{"formula": "C6HF5O", "sg": "Cc, No. 9", "case": "-1% uniaxial deformation along [100]", "xc": "r2SCAN+D3(BJ)", "lattice parameter a [angstrom]": 20.94, "unit-cell edge length b [angstrom]": 5.662, "cell length c [angstrom]": 16.20, "mass per unit volume [g/cm3]": 2.134, "mean distance to the closest neighbouring atom [angstrom]": 1.280, "shortest O–neighbor distance in the first coordination shell [angstrom]": 0.968}
{"formula": "Zn3Hg3Se5Te", "sg": "P3m1", "xc": "SG4", "compression modulus [GPa]": 53}
{"formula": "O8 Ta1 V3", "sg": "R-3, No. 148", "xc": "DFT-PBEsol", "polycrystalline transverse sound velocity [km/s]": 3.393, "θ_D from the mean sound velocity [K]": 540.2}
{"formula": "Cu5 Ru3 Ta8", "sg": "P4mm, No. 99", "xc": "hybrid DFT (HSE06)", "formation energy [eV/atom]": -0.13}
{"formula": "Fe1 Ge1 Hf2", "sg": "Cmcm, No. 63", "xc": "MACE-MPA-0 (machine-learned potential)", "G_VRH [GPa]": 64.61, "modulus of elasticity (Hill average) [GPa]": 166.0, "ν (Hill average)": 0.285, "polycrystalline P-wave velocity [km/s]": 4.227, "polycrystalline transverse sound velocity [km/s]": 2.319, "θ_D from the mean sound velocity [K]": 300.7}
{"formula": "Se4 Ti5", "sg": "I4/m, No. 87", "case": "at a pressure of 2.5 GPa", "xc": "hybrid DFT (HSE06)", "cell volume per atom [Å^3/atom]": 17.3}
{"formula": "SnBiO4", "sg": "I-4m2", "xc": "MACE-MPA-0 (machine-learned potential)", "cell volume per atom [Å^3/atom]": 16.0}
{"formula": "Cr1 O6 Sr2 Ta1", "sg": "P4/mbm, No. 127", "xc": "hybrid DFT (HSE06)", "remark": "not the ground state", "magnetization M [μB/atom]": 0.30}
{"formula": "Mn2 P2 Ta1", "sg": "I4/mmm, No. 139", "case": "at the lattice parameters of ZrMn2P2", "xc": "optB88-vdW", "average DOS within approximately ±0.2 eV of the Fermi level [states/eV per atom]": 0.981}
{"formula": "C28H16S2", "sg": "P21/c", "case": "at 4.5 GPa", "xc": "rVV10", "cell volume per atom [Å^3/atom]": 8.4, "measured": "C28H16S2 (P21/c) at ambient pressure: volume = 10.14 Å³/atom (113 K, diffraction)"}
{"formula": "O4 Si1 Zr1", "sg": "I4_1/amd, No. 141", "case": "biaxially strained by +2% in the (110) plane", "xc": "hybrid DFT (HSE06)", "lattice parameter a [angstrom]": 6.606, "cell length c [angstrom]": 6.092, "mass per unit volume [g/cm3]": 4.585, "mean distance to the closest neighbouring atom [angstrom]": 1.715, "shortest O–neighbor distance in the first coordination shell [angstrom]": 1.632, "maximum first-shell bond length around oxygen [angstrom]": 1.632, "measured": "unstrained O4 Si1 Zr1 (zircon, I41/amd): a = 6.604, c = 5.979 Å (298 K, X-ray diffraction), density = 4.6 g/cm³ (natural zircon sand grains)"}
{"formula": "Hf3 In1", "sg": "P6_3/mmc, No. 194", "xc": "LAK", "cell volume per atom [Å^3/atom]": 22.7}